Calculated properties

r2SCAN+rVV10 predicts that brucite Mg(OH)2 (P-3m1) has an energy gain upon hole self-trapping of 0.86 eV and a position of the hole polaron level relative to the valence band edge of 2.79 eV.
r2SCAN predicts that Mg7O6(OH)2 (P-3m1, No. 164) has a calculated minimum vertical gap between the valence and conduction bands of 5.20 eV.
Our DFT code (r2SCAN) gives GaAs incorporating 50% GaP and 10^17.1 beryllium atoms per cm³, grown at 480 °C with anion share 0.6 under a hydrogen pressure of 10^−3.5 bar and subsequently heat-treated at 350 °C (remark: an upper limit) a log₁₀ of the concentration of compensating charges in cm⁻³ of 12.
r2SCAN gives NpCu4Si2 (Cmmm, No. 65) a volume of 14.7 Å³ per atom.
r2SCAN predicts that L12 TiIr3 has a formation energy from the elements of -0.78 eV atom⁻¹.
r2SCAN+rVV10 gives Cs2TeS3 (Pnma) a net magnetization of 0.00 Bohr magnetons per atom.
r2SCAN gives the (10-12) surface of AcPdGe (P63/mmc) a surface energy γ of 0.92 J m-2.
r2SCAN gives Y2Pt (Pnma, No. 62) a formation energy from the elements of -1.00 eV atom⁻¹.
r2SCAN gives Rh5AuBe4 (P4/mmm, No. 123) a net magnetization of 0.00 Bohr magnetons per atom.
HSE06 gives hexagonal Y2O2S (P-3m1) a formation energy from the elements of -3.38 eV atom⁻¹.
PBEsol barriers and modes in the five-frequency model predicts that Sb-doped Ag (dilute limit, +0.6 GPa, 310 °C) (remark: positive pressure is hydrostatic tension) has a log10 of the solute diffusion coefficient in cm²/s of -15.02.
Quantum ESPRESSO (PBE) predicts that a WZ-BAs layer (thickness d = 20 µm, doping N = 3 × 10¹⁵ cm⁻³) (remark: an upper limit) has a log10 tunnel current at BV of -20 A/cm².
r2SCAN predicts that LiLa2Rh3 (R-3m, No. 166) has a volumetric mass density of 8.88 g/cm3, an E_hull (compound itself excluded from the hull) of 39 meV per atom, a cohesive energy of 4.89 eV atom⁻¹ and a N(EF) of 0.39 per eV per atom.
r2SCAN+rVV10 gives AuBO3 (R-3) a volumetric mass density of 6.14 g/cm3, an E_hull (compound itself excluded from the hull) of 146 meV per atom and a cohesive energy of 4.96 eV atom⁻¹.
r2SCAN gives Ni4Sb3Te3 (Pm, No. 6) a formation energy from the elements of -0.23 eV atom⁻¹.
r2SCAN predicts that the (110) surface of YOs2RhB2 (Cmmm) has a surface energy γ of 2.48 J m-2.
PBE predicts that the (001) CuZnTe2 surface (I-42d, No. 122) has a surface energy γ of 0.29 J m-2.
r2SCAN+rVV10 gives CaLaNi4 (F-43m, No. 216) a formation energy from the elements of -0.20 eV atom⁻¹.
r2SCAN gives the (10-11) hcp aluminium surface (P6_3/mmc, No. 194) a WF of 4.24 eV. In the lab, Al (phase not stated) shows a work function of 4.28 eV (polycrystal or average over low-index faces).
HSE06 predicts that LaTh3N5 (P3m1, No. 156) has a calculated minimum vertical gap between the valence and conduction bands of 1.98 eV.
HSE06+D3 gives Sn2OS (P4/nmm, No. 129) a formation energy from the elements of -0.84 eV atom⁻¹.
Our DFT code (PBEsol) predicts that GaN: GaN with 2 Ga and 1 Mg added, in charge state +2, structure b66c9e has an energy relative to the initial configuration of 0.88 eV.
r2SCAN predicts that GdRuSi (P4/nmm, No. 129) has a largest atom-resolved magnetic moment of 7.22 μB, a μ_0M_s of 1.52 T, an absolute DOS spin polarization at EF of 4 % and an energy by which FM order is favored over the best competing order of 26 meV per magnetic atom. As measured, it has a saturation moment per atom of 2.133 μB (magnetization).
r2SCAN+rVV10 gives cubic cadmium peroxide a volume of 12.3 Å³ per atom.